According to GGA-PBEsol, LuScNAs [P2/m] (SL with (m, n) = (1, 1)) has a calculated energy gap of 0.00 eV. According to GGA-PBEsol, Ni2Zn2Ge [P-3m1] has a V/N of 13.3 Å³ per atom. At the PBEsol+D3(BJ) level, Ag₂AuSn [P3m1] (remark: doubtful: it includes the strain energy of another functional's geometry) shows an enthalpy of formation of 0.08 eV atom⁻¹. According to GGA-PBEsol, BaRh3Pb2 [P6/mmm] has a unit-cell parameter a of 6.032 Å, a c-axis lattice parameter of 4.120 Å, a mass density of 11.01 g cm⁻³, an avg. NN distance r_NN of 2.828 Å and a mean nearest-neighbour (NN) distance of rhodium for a coordination number of 8 of 2.856 Å. At the HSE level, LuAgTe₂ [P-3m1] shows a unit-cell parameter a of 4.308 Å, a c-axis lattice parameter of 7.022 Å, a mass density of 7.914 g cm⁻³, an avg. NN distance r_NN of 3.044 Å and a mean nearest-neighbour (NN) distance of lutetium for a coordination number of 6 of 3.043 Å. In experiments on LuAgTe2 (trigonal, CuScS2 type, P3m1), the density is 8.06 g/cm³ (X-ray). According to HSE06+D3, InHS [P-1] has a calculated energy gap of 2.52 eV. At the vdW-DF-cx level, Co₄Al₄GaGe [P-3m1] (SL with (m, n) = (1, 1)) shows a density of states within about 0.4 eV of the Fermi energy of 0.690 states/eV per atom. At the r²SCAN level, MgHf2C [R-3m] shows a V/N of 18.0 Å³ per atom. At the r²SCAN level, HoCsS₂ [R-3m] (remark: not the ground state; doubtful: the cell isn't fully relaxed) shows a largest local magnetic moment (spin contribution) of 3.766 Bohr magnetons. According to r²SCAN, Rb₂Al₂BiAsH₂ [Pc] (SL with (m, n) = (2, 2)) (remark: doubtful) has a direction-averaged hole mass m_h (harmonic mean) of 0.267 m_0. According to LDA, ZrTaNbMoS8 [Pm] (2 + 2 superlattice) has a density of states within about 0.4 eV of the Fermi energy of 0.557 states/eV per atom and a largest local magnetic moment (spin contribution) of 0.001 Bohr magnetons. At the MACE-MPA-0 (machine-learned potential) level, NiPtAu₂Ag₄ [Pc] (SL with (m, n) = (2, 2)) shows a G_Hill of 32.39 GPa, a Young's modulus (Voigt–Reuss–Hill average) of 88.72 GPa, a Poisson's ratio (Hill) of 0.369, a longitudinal sound velocity v_l (polycrystalline) of 3.426 km/s, a transverse sound velocity v_t of the polycrystalline aggregate of 1.559 km/s and a Debye temperature Θ_D from the average sound velocity of 204.3 K. At the HSE level, chalcopyrite zinc tin arsenide shows a unit-cell parameter a of 5.882 Å, a c-axis lattice parameter of 11.78 Å, a mass density of 5.443 g cm⁻³, an avg. NN distance r_NN of 2.517 Å and a mean nearest-neighbour (NN) distance of tin for a coordination number of 4 of 2.616 Å. As measured, it has a = 5.851, c = 11.704 Å (chalcopyrite, 298 K) and a density of 5.53 g/cm³ (chalcopyrite, pycnometric). According to GGA-PBEsol, Ru₂CoNi₂Al₃ [R3m] has a V/N of 12.2 Å³ per atom. According to r²SCAN, TaCo₂Al [Fm-3m] has a unit-cell parameter a of 5.921 Å, a mass density of 10.42 g cm⁻³, an avg. NN distance r_NN of 2.564 Å and a mean nearest-neighbour (NN) distance of cobalt for a coordination number of 8 of 2.564 Å. Experiment gives it a = 5.931 Å (powder, X-ray diffraction). At the GGA-PBEsol level, Ir₃PtNi₂ [P3m1] shows a net magnetic moment μ of 0.26 μ_B/atom. At the r²SCAN level, Pt2Ag5Au5 [Pmmm] (1 + 1 superlattice) shows a mass density of 15.60 g cm⁻³, an avg. NN distance r_NN of 2.860 Å, a unit-cell parameter a of 4.068 Å, a b-axis lattice constant of 4.113 Å, a c-axis lattice parameter of 12.18 Å and a mean nearest-neighbour (NN) distance of silver for a coordination number of 12 of 2.891 Å. At the r²SCAN+D3(BJ) level, ZrSnS₄ [C2/m] shows an enthalpy of formation of -1.16 eV atom⁻¹. At the r²SCAN level, Ir2GaGe [P21/c] (2 + 2 superlattice) shows a mean nearest-neighbour (NN) distance of gallium for a coordination number of 10 of 2.706 Å and a mean nearest-neighbour (NN) distance of germanium for a coordination number of 10 of 2.699 Å. According to rev-vdW-DF2, WNbSe₂S₂ [P-6m2] (SL with (m, n) = (2, 2)) has an enthalpy of formation of -0.89 eV atom⁻¹. At the mBEEF level, In2H2SeS [P-1] (2 + 2 superlattice) shows a calculated energy gap of 1.92 eV. At the SCAN level, BaSrOTe [Pma2] (SL with (m, n) = (2, 2)) shows a direction-averaged hole mass m_h (harmonic mean) of 0.742 m_0. According to AM05, UBiTe [P4/nmm] has a calculated energy gap of 0.00 eV. According to GGA-PBEsol, Ru₃As₂ [P-3m1] has a V/N of 15.0 Å³ per atom.